Computed values

Sn3Y5 (P63/mcm) | r²SCAN | V/N 28.6 Å³ per atom; vs experiment: volume 28.03 Å³/atom (diffraction)
VSe2 (R3m), at 0.5 GPa | r²SCAN+D3(BJ) | V/N 20.0 Å³ per atom
ZnCdSe2 (P3m1) | HSE06 | computed minimum direct energy gap 1.479 eV; vs experiment: ZnCdSe2 (alloy, F-43m): band gap 2.1 eV (experimental value quoted from Adachi's 2009 compilation)
NbPd2CoSi4 (Pm) | PBEsol | ΔHf -0.52 eV atom⁻¹
LiPbSeF (P4/nmm) | r²SCAN-L | directionally averaged hole effective mass (harmonic mean) 0.817 m_e
SnCu2SiF12 (P-1) | r²SCAN | maximum local spin moment 0.826 μB
Sn2Hf2S5Se3 (P3m1) | rev-vdW-DF2 | computed minimum direct energy gap 1.201 eV
Ir2FeW (P4/mmm) | MACE-MPA-0 (machine-learned potential) | B0 313 GPa
GaAlAgLiS4 (I-4) | HSE06 | V/N 20.8 Å³ per atom
InLi2Y2 (P4/mbm), on the lattice of Y2Cu2In | r²SCAN-L | DOS within ~0.2 eV of EF 1.227 states/eV per atom
LiRuSi2O6 (R3) | CHGNet 0.3.0 (machine-learned potential) | lowest ω_opt(Γ) (< 0 if imaginary) 195.1 cm⁻¹
Zr3S2Se2Te2 (P3m1) | r²SCAN+D3(BJ) | ΔHf -1.29 eV atom⁻¹
CuV2 (P-3m1) | r²SCAN | density ρ 7.157 g/cm3 | average nearest-neighbor distance 2.537 angstrom | a-axis length 4.179 angstrom | unit-cell parameter c 5.076 angstrom | average distance from the Cu site to its 8 nearest neighbors 2.558 angstrom
InNi3 (P63/mmc), +4.5% biaxial strain in the (0001) plane | AM05 | magnetic moment per atom 0.09 Bohr magnetons per atom
V3MgN (Pm-3m) | PBEsol | elastic stiffness constant C44 51.36 GPa | maximum local spin moment 0.078 μB | Poisson's ratio (Hill) 0.383
Co2MgF6 (P-31m) | CHGNet 0.3.0 (machine-learned potential) (remark: doubtful: it relaxed to a cell whose proportions differ from the given one's by over 8%) | elastic stiffness constant C44 26.13 GPa | Poisson's ratio (Hill) 0.346 | longitudinal acoustic velocity (polycrystalline average) 4.635 km/s | transverse sound velocity vt of the polycrystalline aggregate 2.250 km/s | θD^el 331.5 K
NbWSi3C5 (P3m1) | PBEsol | ΔHf 0.13 eV atom⁻¹
Cu4Fe3 (R3) | HSE06 | magnetic moment per atom 1.32 Bohr magnetons per atom
Al5Co2 (P63/mmc), -0.8% biaxial strain in the (11-20) plane | r²SCAN | V/N 13.3 Å³ per atom; vs experiment: unstrained Al5Co2 (P63/mmc): volume 13.67 Å³/atom (diffraction)
Pb4MgSSe4 (I4/m), -1% biaxial strain in the (001) plane | r²SCAN | V/N 26.9 Å³ per atom
BiSnCu (R-3m), at 3 GPa | r²SCAN (remark: doubtful) | DOS within ~0.2 eV of EF 0.357 states/eV per atom
AuPdSb2 (P-3m1) | HSE06 | computed Eg 0.00 eV
BiGa2AlN4 (I-4) | r²SCAN-L | V/N 13.2 Å³ per atom
Sr2PtAuGa12 (I4/mmm), +3% biaxial strain in the (100) plane | r²SCAN+SOC | computed Eg 0.00 eV
Al4NiLa2Si2 (I4/mmm) | MACE-MPA-0 (machine-learned potential) | elastic stiffness constant C44 37.02 GPa | Poisson's ratio (Hill) 0.250 | longitudinal acoustic velocity (polycrystalline average) 5.445 km/s | transverse sound velocity vt of the polycrystalline aggregate 3.145 km/s | θD^el 383.6 K
Sc3BiTe2 (Immm) | r²SCAN | V/N 26.1 Å³ per atom
Cl (Cmce) | LDA (remark: doubtful: it relaxed to a cell whose proportions differ from the given one's by over 8%) | lowest ω_opt(Γ) (< 0 if imaginary) 40.60 cm⁻¹
AuAgCe2Ge2 (P3m1) | PBEsol | V/N 21.6 Å³ per atom
MnMgRb2F6 (Fm-3m), spins alternating (111) planes | HSE06 | computed Eg 6.18 eV
BiSb5Te9 (P3m1) | rVV10 | ΔHf -0.14 eV atom⁻¹
CsCl-type CsBr (Pm-3m), -2.4% biaxial strain in the (110) plane, other dimensions held | PBEsol | effective mass of electrons 0.30 m_e
Al2Pu (P6/mmm) | PBEsol (remark: not the ground state) | ΔHf -0.39 eV atom⁻¹; vs experiment: Al2Pu (Fd-3m): formation enthalpy -141.9 kJ/mol